lanthanum oxybromide (P4/nmm) was studied in a calculation of Ce³⁺'s light (r2SCAN+U ΔSCF and a learned potential's force constants), where its width of each of the two Ce³⁺ emission bands at 300 K equals 248 meV.
A (100) slab of PdSeSn (P2_13) (slab: large) was studied in RPBE, where its DFT-RPBE adsorption energy E_ads of O equals 1.04 eV, its *CO adsorption energy ΔE from RPBE equals -0.35 eV and its RPBE adsorption energy of O relative to that of CO equals 1.393 eV.
Within r²SCAN, P2RuV (Pmc2_1) is found to have a G of 113 GPa and a Young modulus of 280 GPa.
CeMgCu2 (P63/mmc) was studied in r²SCAN (remark: the magnetic order is undecided), where its max. atomic moment equals 0.87 μB, its magnetic polarization J equals 0.00 T, its Fermi-level spin polarization magnitude equals 0.00 % and its energy of the lowest non-ferromagnetic order relative to the ferromagnetic state equals -1 meV per magnetic atom.
Cu2GaBO4 (I-4) was studied in r²SCAN, where its volume equals 9.8 Å3/atom.
In the lab, Cu2ZnSiS4 (wurtz-stannite, Pmn21) shows a smallest direct gap of 3.39 eV (single crystal, E perpendicular to c, extrapolated to 0 K, piezoreflectance). stannite-type copper zinc silicon sulfide was studied in HSE, where its calculated minimum direct band gap equals 2.56 eV.
An As-on-S substitution in HgS4Zn3 (Pmn2_1) was studied in the study of a defect (r2SCAN, against HSE06's band edges), where its defect formation energy for a midgap Fermi level, minimized over the allowed atomic chemical potentials equals 1.56 eV.
GdPd5 (Cmmm) was studied in r²SCAN, where its ΔEf equals -0.56 eV per atom.
Within r²SCAN, a (112) slab of Nb3Si (I-4) is found to have a γ_surf of 2.42 J/m2.
Within HSE, BaC2O2N4·3H2O (Pnma) is found to have a calculated minimum direct band gap of 5.96 eV.
Within r2SCAN+DMFT at 600 K with no U on the anions, CuRh2O4 (I41/amd) (double counting: following, kelvin: 600) is found to have a relative DMFT spectral weight of the magnetic ions at the poorer gap edge (taken as 0 for no gap or a gap set by a wide band) of 0.00 %.
BaAs2O6 (C2/c) was studied in HSE, where its calculated band gap equals 4.97 eV.
Within DD-RSH-CAM with spin-orbit coupling, InGa2AlO6 (C2/c) is found to have a calculated excess of the smallest direct bandgap over the fundamental bandgap at the DD-RSH-CAM level of 0.04 eV.
Within r²SCAN, the (061) surface of Mn2CoAl2B2 (Cmmm) is found to have a workfunction of 4.69 eV.
Within r²SCAN, a (11-21) slab of molybdenum digermanide (P6_222) is found to have a workfunction of 4.43 eV.
In experiments on Ni2ZrSn (Fm-3m), the density is 8.82 g/cm³ (MnCu2Al type (Heusler), X-ray density, X-ray powder diffraction). Within r²SCAN, Ni2ZrSn (Fm-3m) is found to have a mass density of 8.84 g/cm^3, a formation energy with respect to competing phases of 79 meV atom⁻¹, an atomisation energy per atom of 5.03 eV per atom and a total DOS at the Fermi energy of 0.51 per eV per atom.
Within r²SCAN, Co2TiSn (P4/mmm) is found to have a B0 of 148 GPa.
A (101) slab of paraelectric antimony sulfoiodide was studied in r2SCAN+rVV10, where its γ_surf equals 0.20 J/m2.
In experiments on MnMoO6Sr2 (P21/c), the volume is 12.81 Å³/atom (diffraction). Within r²SCAN, double perovskite MnMoO6Sr2 (P2_1/c) is found to have a volume of 12.7 Å3/atom.
Within r²SCAN, CeHf2N4 (Pnma) is found to have a net magnetic moment μ of 0.00 μ_B/atom.
Within r²SCAN, CuGe15Se8Te8 (P1) is found to have a G of 18 GPa and a Young modulus of 44 GPa.
Within r2SCAN+rVV10, As16Ba12Na15W (P1) is found to have a calculated band gap of 0.11 eV.
Within r²SCAN, a (001) slab of MnScSi2 (Pbam) is found to have a γ_surf of 1.70 J/m2.
Within HSE, CuMo2O7 (P2/c) is found to have a calculated band gap of 3.55 eV.